DFT results

compound; symmetry; system; theory; result; experiment
CdZnI4; P-4m2; neutral Zn vacancy, 24-atom cell; HSE06+D3(BJ); "computed widest band gap in the vicinity of the Fermi level 1.630 eV; computed occupied-unoccupied gap 1.440 eV"; -
M-yttrium tantalate; C2/c; -; DD-RSH-CAM; "computed widest band gap in the vicinity of the Fermi level 6.746 eV; computed occupied-unoccupied gap 6.746 eV"; optical gap 5.0 eV (single crystal, absorption edge from Tauc plots of polarized transmittance)
hexagonal GST-147; P-3m1; Na_{Sb} (site 2 of 2), 1 out of 16; hybrid DFT (HSE06); "computed widest band gap in the vicinity of the Fermi level 0.428 eV; computed occupied-unoccupied gap 0.000 eV"; GeSb4Te7 (amorphous): optical gap 0.5 eV (film, optical transmission)
Zr3GeO8; I-42m; Er_{Zr} (4-fold site), 1 out of 12; B3LYP; "computed widest band gap in the vicinity of the Fermi level 3.054 eV; computed occupied-unoccupied gap 1.264 eV; M_tot per cell 4 μ_B; largest local spin magnetic moment μ_spin 3.306 μ_B"; -
zinc silicate phase II; -; As_{Si}, 1 out of 6; hybrid DFT (HSE06); "computed widest band gap in the vicinity of the Fermi level 4.041 eV; computed occupied-unoccupied gap 0.000 eV"; undoped Zn2SiO4 (willemite, R-3): band gap 5.4 eV
Cd3InAlO6; R3m; V_{Cd}^{×} (site 1 of 3), periodic cell with 33 atoms; AM05; "computed widest band gap in the vicinity of the Fermi level 0.615 eV; computed occupied-unoccupied gap 0.000 eV"; -
Pb5Sn3Te8; Cmmm; neutral Te vacancy (site 1 of 5), 32-atom cell; hybrid DFT (HSE06); "computed widest band gap in the vicinity of the Fermi level 0.891 eV; computed occupied-unoccupied gap 0.891 eV"; -
AuPSe4; P-1; As substituting for P, 1 in 6; r²SCAN+D3(BJ); "computed widest band gap in the vicinity of the Fermi level 1.033 eV; computed occupied-unoccupied gap 1.033 eV"; -